Simulation summary

When a sheet of 3R-molybdenum disulphide (2-layer slab) is calculated with DFT (PBE) (remark: doubtful), the VBM depth below vacuum is 5.26 eV. As measured, MoS2 (2H monolayer, P63/mmc) has an ionisation energy of 6.02 eV (monolayer, UPS).

When the (001) surface of θ-Al2O3 in C2/m (21.9 Å film) is calculated with DFT (PBE), the VBM depth below vacuum is 6.61 eV.

We ran DFT-LDA on the (10-10) surface of wurtzite ZnS in P63mc (10.0 Å film) and found that its VBM depth below vacuum is 6.29 eV. Measurements on ZnS (phase not stated) find an ionisation energy of 7.5 eV (photothreshold).

We ran PBE+D3(BJ) on a sheet of Bi₃SbTe₆ in #8 (1 monolayer) and found that its VBM depth below vacuum is 5.22 eV.

When the (11-20) surface of CuPt-ordered InGaSb2 in R3m (11.2 Å film) is calculated with DFT (PBEsol), the VBM depth below vacuum is 4.54 eV.

We ran PBE+D3 on ordered Mg₀.₅Cd₀.₅Te(11-20) surface in #160 (film thickness 13.9 Å) and found that its VBM depth below vacuum is 5.55 eV.

When a (10-10) film of cadmium telluride (thickness of about 12 Å, with substitution of the outermost Te by S) is calculated with revTPSS, the VBM depth below vacuum is 5.52 eV.

We ran DFT (PBEsol) on ordered InP₀.₅Sb₀.₅(11-20) surface in #156 (film thickness 6.6 Å) and found that its VBM depth below vacuum is 5.04 eV.

When a sheet of lead(II) telluride is calculated with DFT (PBE), the VBM depth below vacuum is 4.58 eV.

We ran r2SCAN meta-GGA on the (010) surface of MgV2O6 in C2/m (3.5 Å film) and found that its VBM depth below vacuum is 7.78 eV.

We ran DFT (PBEsol) on the (0001) surface of corundum-type In2O3 in R-3c (9.7 Å film) and found that its VBM depth below vacuum is 6.54 eV. Measurements on In2O3 (Ia-3) find an ionisation energy of 8.15 eV.

We ran DFT (PBEsol) on a sheet of ordered In₀.₅Ga₀.₅Se in #160 (2-layer slab) (remark: doubtful) and found that its VBM depth below vacuum is 5.77 eV.

We ran r2SCAN meta-GGA on a sheet of Si₄H (fluorine replacing the outermost hydrogen) and found that its VBM depth below vacuum is 6.74 eV.

When the (10-10) surface of wurtzite GaP in P63mc (13.3 Å film) is calculated with PW91, the VBM depth below vacuum is 5.32 eV. Experimentally, GaP (F-43m) has an ionisation energy of 5.83 eV (photothreshold).

We ran HSE06@PBE on 2H-silicon carbide(10-10) surface in #186 (H-capped slab of thickness 13.4 Å) and found that its VBM depth below vacuum is 5.51 eV.

We ran DFT (PBE) on HfSnO₄(100) surface in #65 (film thickness 13.7 Å) and found that its VBM depth below vacuum is 7.46 eV.

When a sheet of Ga₆Te₂SSe₃ is calculated with HSE06 hybrid DFT (remark: doubtful), the VBM depth below vacuum is 5.98 eV.

When wurtzite copper iodide(10-10) surface (film thickness 11.1 Å) is calculated with DFT (PBE), the VBM depth below vacuum is 4.69 eV. In the lab, CuI (F-43m) shows an ionisation energy of 5.2 eV.

We ran DFT (PBE) on the (11-20) surface of LuScSbBi in R3m (6.4 Å film) and found that its VBM depth below vacuum is 4.06 eV.

When the (100) surface of SnSiGe2 in C2/m (6.8 Å film, hydrogen-capped) is calculated with DFT-LDA, the VBM depth below vacuum is 4.50 eV.

When a sheet of NbMoReS₆ in #8 (3-layer slab) is calculated with PBE+D3(BJ) (remark: doubtful), the VBM depth below vacuum is 5.11 eV.

We ran PBE+D3 on WZ indium(III) phosphide(10-10) surface (film thickness 10.8 Å) and found that its VBM depth below vacuum is 5.17 eV. In the lab, InP (phase not stated) shows an ionisation energy of 5.69 eV (photothreshold).

We ran DFT (PBE) on Bi₄PO₄Cl(010) surface in #12 (film thickness 7.7 Å) and found that its VBM depth below vacuum is 4.47 eV.

When Sn₂GeSeTe₂(11-20) surface in #156 (film thickness 8.7 Å) is calculated with WC, the VBM depth below vacuum is 4.69 eV.